r2SCAN meta-GGA predicts that AgCuB2S2Se2 [C2] (-1.6% biaxial strain in the (010) plane) has a lattice constant a of 7.453 Å, a lattice constant b of 9.345 Å, a lattice constant c of 5.142 Å, a density of 5.273 g/cm³, a mean distance to the nearest neighbour of 2.090 Å and a shortest distance from B to its first shell of neighbours of 1.933 Å.
DFT (PBEsol) gives cubic antiperovskite Ca3NBi (at 1 GPa) a lattice constant a of 4.817 Å, a density of 5.100 g/cm³, a mean distance to the nearest neighbour of 2.608 Å, a shortest distance from N to its first shell of neighbours of 2.408 Å, a longest distance from N to its first shell of neighbours of 2.408 Å and a change in volume of -1.630 %. In the lab, Ca3NBi (cubic Pm3m anti-perovskite, Pm-3m) at ambient pressure shows a = 4.888 Å (305 K).
r2SCAN meta-GGA gives Cs2Te [Pnma] a lattice constant a of 9.406 Å, a lattice constant b of 5.850 Å, a lattice constant c of 11.61 Å, a density of 4.091 g/cm³, a mean distance to the nearest neighbour of 3.810 Å and a mean distance from Cs to its 4 nearest neighbours of 3.920 Å. Experimentally, it has a = 9.512, b = 5.838, c = 11.748 Å (on the paper's own axes) and a density of 4.3 g/cm³ (pycnometric).
HSE06 hybrid DFT gives PdMg2O4 [Cmmm] a lattice constant a of 5.956 Å, a lattice constant b of 8.470 Å, a lattice constant c of 2.992 Å, a density of 4.819 g/cm³ and a mean distance to the nearest neighbour of 2.024 Å.
r2SCAN meta-GGA predicts that ordered Cd0.4Zn0.6S0.4Se0.6 [Imm2] has a lattice constant a of 4.030 Å, a lattice constant b of 4.049 Å, a lattice constant c of 28.99 Å, a density of 5.068 g/cm³, a mean distance to the nearest neighbour of 2.463 Å and a shortest distance from Se to its first shell of neighbours of 2.455 Å.
r2SCAN meta-GGA predicts that ordered AlP0.5As0.25Sb0.25 [I-4] has a lattice constant a of 5.702 Å, a lattice constant c of 11.35 Å, a density of 3.298 g/cm³ and a mean distance to the nearest neighbour of 2.423 Å.
r2SCAN meta-GGA gives ordered GaP0.75Sb0.25 [P3m1] a lattice constant a of 3.961 Å, a lattice constant c of 13.10 Å, a density of 4.604 g/cm³ and a mean distance to the nearest neighbour of 2.394 Å.
r2SCAN meta-GGA predicts that L12 TiAl3 [Pm-3m] has a lattice constant a of 3.954 Å, a density of 3.459 g/cm³, a mean distance to the nearest neighbour of 2.796 Å and a mean distance from Ti to its 12 nearest neighbours of 2.796 Å. When TiAl3 (Pm-3m) is measured, a = 3.967 Å (metastable L1_2, AuCu3 type, made by mechanical alloying). When TiAl3 (I4/mmm) is measured, the density is 3.4 g/cm³.
r2SCAN+D3(BJ) predicts that gamma-InSe [R3m] (at 1.5 GPa) has a lattice constant a of 3.982 Å, a lattice constant c of 24.61 Å, a density of 5.713 g/cm³, a mean distance to the nearest neighbour of 2.628 Å, a shortest distance from Se to its first shell of neighbours of 2.628 Å and a longest distance from Se to its first shell of neighbours of 2.629 Å. In the lab, InSe (rhombohedral, R3m) at ambient pressure shows a = 4 Å (X-ray diffraction) and a density of 5.59 g/cm³.
r2SCAN+D3(BJ) gives PtSnS2Se2 [P-3m1] (-1% biaxial strain in the (0001) plane) a lattice constant a of 3.650 Å, a lattice constant c of 11.62 Å, a density of 6.639 g/cm³, a mean distance to the nearest neighbour of 2.533 Å, a shortest distance from Pt to its first shell of neighbours of 2.497 Å and a longest distance from Pt to its first shell of neighbours of 2.497 Å.
r2SCAN meta-GGA gives AlCo3Sc2 [R-3m] a lattice constant a of 5.041 Å, a lattice constant c of 11.41 Å, a density of 5.825 g/cm³ and a mean distance to the nearest neighbour of 2.523 Å.
r2SCAN meta-GGA gives Y3PtAg2 [P4/mmm] a lattice constant a of 3.558 Å, a lattice constant c of 10.84 Å, a density of 8.199 g/cm³, a mean distance to the nearest neighbour of 3.069 Å and a mean distance from Pt to its 8 nearest neighbours of 3.023 Å.
r2SCAN meta-GGA predicts that MgZn2O3 [I-4m2] (at 8 GPa) has a lattice constant a of 3.191 Å, a lattice constant c of 13.26 Å, a density of 4.995 g/cm³, a mean distance to the nearest neighbour of 1.937 Å, a shortest distance from Zn to its first shell of neighbours of 1.946 Å and a longest distance from Zn to its first shell of neighbours of 1.949 Å.
r2SCAN meta-GGA gives CaBa2Te3 [P-3m1] a lattice constant a of 4.830 Å, a lattice constant c of 11.88 Å, a density of 4.827 g/cm³ and a mean distance to the nearest neighbour of 3.386 Å.
r2SCAN meta-GGA predicts that NiCoB [Fmmm] has a lattice constant a of 4.183 Å, a lattice constant b of 6.941 Å, a lattice constant c of 7.094 Å, a density of 8.283 g/cm³, a mean distance to the nearest neighbour of 2.112 Å and a mean distance from Ni to its 15 nearest neighbours of 2.450 Å.
r2SCAN meta-GGA predicts that AlBN2 [P3m1] (+1% biaxial strain in the (0001) plane) has a lattice constant a of 2.886 Å, a lattice constant c of 4.632 Å, a density of 3.271 g/cm³, a mean distance to the nearest neighbour of 1.647 Å, a shortest distance from Al to its first shell of neighbours of 1.805 Å and a longest distance from Al to its first shell of neighbours of 1.884 Å.
r2SCAN meta-GGA predicts that ordered Sn0.4Ge0.6 [R-3m] has a lattice constant a of 4.270 Å, a lattice constant c of 52.62 Å, a density of 5.460 g/cm³ and a mean distance to the nearest neighbour of 2.553 Å.
r2SCAN meta-GGA predicts that Pb6S5Te [C2/m] has a lattice constant a of 7.424 Å, a lattice constant b of 12.93 Å, a lattice constant c of 7.440 Å, a density of 7.566 g/cm³, a mean distance to the nearest neighbour of 2.963 Å and a β of the conventional cell of 109.7 °.
r2SCAN+D3(BJ) gives Au3SF2 [Immm] (+2.4% uniaxial strain along [100]) a lattice constant a of 3.620 Å, a lattice constant b of 4.674 Å, a lattice constant c of 11.85 Å, a density of 10.95 g/cm³, a mean distance to the nearest neighbour of 2.272 Å and a shortest distance from S to its first shell of neighbours of 2.337 Å.
r2SCAN meta-GGA predicts that In3Al2AsSb4 [R3m] (at 4.5 GPa) has a lattice constant a of 4.354 Å, a lattice constant c of 53.33 Å, a density of 5.464 g/cm³, a mean distance to the nearest neighbour of 2.621 Å, a shortest distance from As to its first shell of neighbours of 2.409 Å and a longest distance from As to its first shell of neighbours of 2.634 Å.
r2SCAN meta-GGA predicts that TlIn2RbSe4 [P-6m2] has a lattice constant a of 4.069 Å, a lattice constant c of 15.63 Å, a density of 6.191 g/cm³, a mean distance to the nearest neighbour of 2.933 Å, a shortest distance from Se to its first shell of neighbours of 2.791 Å and a longest distance from Se to its first shell of neighbours of 2.795 Å.
DFT (PBEsol) predicts that L12 SnPd3 has a lattice constant a of 3.975 Å, a density of 11.58 g/cm³, a mean distance to the nearest neighbour of 2.811 Å and a mean distance from Pd to its 12 nearest neighbours of 2.811 Å. Measurements on it find a = 3.975 Å.
r2SCAN meta-GGA gives Al3AsSb2 [P3m1] (-1.6% biaxial strain in the (0001) plane) a lattice constant a of 4.187 Å, a lattice constant c of 10.52 Å, a density of 4.153 g/cm³, a mean distance to the nearest neighbour of 2.549 Å, a shortest distance from Sb to its first shell of neighbours of 2.612 Å and a longest distance from Sb to its first shell of neighbours of 2.668 Å.
r2SCAN meta-GGA predicts that ordered In0.25Ga0.75Sb0.75As0.25 [Pmm2] has a lattice constant a of 4.328 Å, a lattice constant b of 8.701 Å, a lattice constant c of 6.102 Å, a density of 5.523 g/cm³, a mean distance to the nearest neighbour of 2.601 Å and a shortest distance from As to its first shell of neighbours of 2.500 Å.